DFT results

Li<sub>4</sub>(CN<sub>2</sub>)F<sub>2</sub> (C2/m) | DFT-HSE06 | computed energy band gap 5.60 eV
LiSrP (P63/mmc) | DFT-r2SCAN | computed energy band gap 1.74 eV
B3 beryllium telluride | DFT-HSE06 | computed energy band gap 2.70 eV; vs lab value: band gap = 2.8 eV (zinc blende, 300 K, indirect, optical reflection)
Cs<sub>2</sub>GeTe<sub>2</sub>S (C2/m) | r²SCAN+rVV10 | computed energy band gap 1.04 eV
Sb<sub>8</sub>O<sub>11</sub> (Imm2) | DFT-HSE06 | computed energy band gap 2.63 eV
ZnTi<sub>3</sub>Nb<sub>2</sub>O<sub>12</sub> (Cmmm) | DFT-HSE06 | computed energy band gap 3.41 eV
La<sub>2</sub>HgO<sub>2</sub>Se<sub>2</sub> (P4<sub>2</sub>/nmc) | DFT-HSE06 | computed energy band gap 2.27 eV
defect stannite cadmium indium telluride, start: r²SCAN | GW (G0W0@r²SCAN) | computed energy band gap 1.58 eV; vs lab value: CdIn2Te4 (I-4): band gap = 1.26 eV
Ba<sub>3</sub>Ge<sub>4</sub>Te (I4/mcm) | DFT-r2SCAN | computed energy band gap 0.80 eV
RbAuSe (Cmcm) | DD-r²SCANH with spin-orbit coupling | computed energy band gap 3.29 eV
ZrPI (Pmmn) | DFT-HSE06 | computed energy band gap 0.52 eV
Pb<sub>5</sub>Al<sub>3</sub>F<sub>19</sub> (I4cm) | DFT-r2SCAN | computed energy band gap 5.70 eV